DFT results

SevenNet-0 (machine-learned potential) gives Ga2PSb (P3m1) (ε_biax = +2% in the (0001) plane) an energy relative to the unstrained cell of 4.860 meV/atom and a mean in-plane stress, positive in tension of 1.497 GPa.

r2SCAN+D3(BJ) gives rock-salt NaBr (Fm-3m) a hole mass (harmonic mean over directions) of 1.021 m_e.

HSE03 gives Ge3Si3N8 (P-6) a theoretical band gap of 4.6 eV.

PBE+D3(BJ) predicts that MoReS2Se2 (Pm) (+1.2% biaxial strain in the (001) plane) has a density of states within about 0.4 eV of the Fermi level of 0.200 states/eV per atom, an energy relative to the unstrained cell of 3.611 meV/atom and a mean in-plane stress, positive in tension of 2.628 GPa.

r2SCAN meta-GGA gives cobalt carbonate (R-3c) a largest spin moment on one atom of 2.585 μB.

DFT (PBE) gives Ag3Cu3Sn2 (Pm) (+2% axial strain in the [001] direction) a volume of 17 Å³/atom.

DFT (PBEsol) gives Pt2Ni2SiGe3 (Pm) (+2.4% axial strain in the [010] direction) a density of states within about 0.2 eV of the Fermi level of 0.322 states/eV per atom, an energy relative to the unstrained cell of 2.878 meV/atom and a uniaxial stress, positive in tension of 2.596 GPa.

DFT (PBEsol) gives 3C-silicon carbide (ε_biax = +1.5% in the (110) plane) a mean electronic relative permittivity of 7.192 and a long-wavelength refractive index (mean over directions) of 2.682. Experimentally, unstrained SiC (3C, F-43m) has a refractive index of 2.6916 (at 498 nm). Experimentally, unstrained SiC (F-43m) has an electronic permittivity of 6.52.

PET-OMat-S (machine-learned potential) gives HfCoNiSi2 (I-4m2) (+0.5% axial strain in the [110] direction) a volume of 13 Å³/atom.

DFT (PBEsol) gives VTi2ZrN4 (P2/m) (ε_biax = -2% in the (010) plane) a longest distance from Ti to its first shell of neighbours of 2.138 Å and a strain normal to the (010) plane of 1.397 %.

PET-OMAD-S (machine-learned potential) predicts that SnC (P63mc) (remark: without LO-TO splitting) has a highest zone-center phonon frequency of 642 cm-1.

DFT (PBEsol) gives HfNbTi2O8 (Cm) (ε_biax = -0.8% in the (100) plane) a lattice constant a of 12.52 Å, a lattice constant b of 3.871 Å, a lattice constant c of 6.621 Å, a density of 5.351 g/cm³, a mean distance to the nearest neighbour of 1.902 Å and a shortest distance from Hf to its first shell of neighbours of 1.971 Å.

DFT (PBE) gives Ag2PdSn (Pmmn) (using the Ag2NiSn cell parameters) a density of states within about 0.2 eV of the Fermi level of 0.327 states/eV per atom.

DFT (PBE) predicts that HZO (I4_1/a) has a volume of 11 Å³/atom.

PET-MAD-S 1.6 (machine-learned potential) gives PbSiC2 (P3m1) a formation energy of 0.8 eV/atom.

r2SCAN meta-GGA gives a two-dimensional (2D) nanosheet of SnSeTe (biaxially strained in plane by +1.2%) (remark: without LO-TO splitting) a highest zone-center phonon frequency of 225 cm-1.

r2SCAN+D3(BJ) gives cesium hexafluorosilicate (Fm-3m) (-1% axial strain in the [111] direction) an energy relative to the unstrained cell of 0.127 meV/atom and a uniaxial stress, positive in tension of -0.207 GPa.

MACE-MPA-0 (machine-learned potential) predicts that PbSnSeTe (P4/mmm) (-1.5% biaxial strain in the (001) plane) has an energy relative to the unstrained cell of 4.797 meV/atom and a mean in-plane stress, positive in tension of -1.677 GPa.

GW (G₀W₀@PBE) predicts that h-BN (P63/mmc) (at 1.5 GPa) has a theoretical band gap of 4.8 eV. Experimentally, BN (h-BN, P63/mmc) at ambient pressure has a band gap of 6.1 eV.

DFT (PBEsol) predicts that alpha-cristobalite germanium dioxide (P4_12_12) (ε_biax = +0.8% in the (110) plane) has a volume of 15 Å³/atom. As measured, unstrained GeO2 (P42/mnm) has a volume of 9.20 Å³/atom (diffraction).

PET-MAD-S 1.6 (machine-learned potential) gives In3AlN2Sb2 (Pmm2) (-0.8% axial strain in the [010] direction) an energy relative to the unstrained cell of 0.256 meV/atom and a uniaxial stress, positive in tension of -0.467 GPa.

GFN1-xTB (tight binding) gives ZrGeSi4N8 (I-4) a bulk modulus of 178 GPa.

DFT (PBE) predicts that ZrSiC2 (P3m1) (P3m1 order with 25% unlike pairs) has a theoretical band gap of 0.8 eV.

DFT (PBEsol) gives InGa4N5 (R3m) a mean electron effective mass of 0.12 m_e.